- TiTa7 (R-3m): GGA-PBEsol V/N 17.5 A^3/atom
- TiVO2 (Pbcm, No. 57): r²SCAN+U site magnetic moment (max.) 2.14 Bohr magnetons, magnetisation μ0M 0.00 T, min(E_non-FM) − EFM -172 meV per magnetic atom
- KAgFe2O4 (P-3m1), temperature: 300: Boltzmann equation in PET-OMat, on a structure that the potential relaxed and DFT didn't mean phonon thermal conductivity κph at room temperature from the Peierls-Boltzmann equation with a learned interatomic potential 9.42 W/m-K, phonon thermal conductivity in the direction of highest conductivity at room temperature from Boltzmann transport calculations with an ML potential 11.30 W/m-K, smallest eigenvalue of κ_lat (ML potential, phonon BTE, T = 300 K) 5.65 W/m-K, ratio of largest to smallest principal lattice thermal conductivity at room temperature from the phonon Boltzmann equation with a machine-learnt potential 2.00, average lattice thermal conductivity without isotope scattering at room temperature from the Boltzmann transport equation with a machine-learned interatomic potential 9.54 W/m-K, mode-averaged relative phonon linewidth ⟨Γ/ω⟩ (MLFF + BTE, 300 K) 2.71 %
- Cu2ZnGaAlSe5 (P1, No. 1): r²SCAN magnetization M 0.00 μ_B/atom
- Sc2SnS5 (C2/m, No. 12), temperature: 300: r²SCAN lattice thermal conductivity along the c axis at room temperature (BTE, r2SCAN) 3.74 W/m-K
- Bi2TeS2 (R3m, No. 160): HSE computed smallest valence-to-conduction band separation at the same k-point 1.16 eV
- PtSnO4 (P2/m), no spin: r²SCAN computed electronic band gap 0.38 eV
- MgCd2ZnSb4 (P2_1, No. 4), temperature: 600, bands: hse06, carriers: electrons, doping: 19: strained cells' levels (r²SCAN, without spin-orbit coupling) electron DP constant 1.9 eV
- Cu2BeTiSe4 (P-42m, No. 111): r²SCAN modulus of elasticity in shear 27 GPa, modulus of elasticity 65 GPa
- rutile lead(IV) oxide: HSE magnetization M 0.00 μ_B/atom
- BeV4Se7S (R3m, No. 160): HSE computed smallest valence-to-conduction band separation at the same k-point 1.07 eV
- TiSnO3 (R3m): r²SCANh (remark: without LO-TO splitting) highest-frequency Γ mode without LO–TO splitting 627 cm⁻¹ [experimental value: TiSnO3 (R-3): highest zone-centre phonon 706 cm⁻¹ (powder, 300 K, Raman)]
- Cs2CdSnTe4(100) (C2/c, No. 15): r²SCAN+rVV10 surface formation energy 0.28 J/m²
- MgPt3O6 (Cmmm, No. 65): HSE computed smallest valence-to-conduction band separation at the same k-point 1.41 eV, ρ 10.60 g cm⁻³, formation energy with respect to competing phases -50 meV per atom
- Ge4Se (Immm, No. 71): r²SCAN V/N 25.1 A^3/atom
- Zn2SiO4 (Pc): r²SCAN (remark: without LO-TO splitting) highest-frequency Γ mode without LO–TO splitting 937 cm⁻¹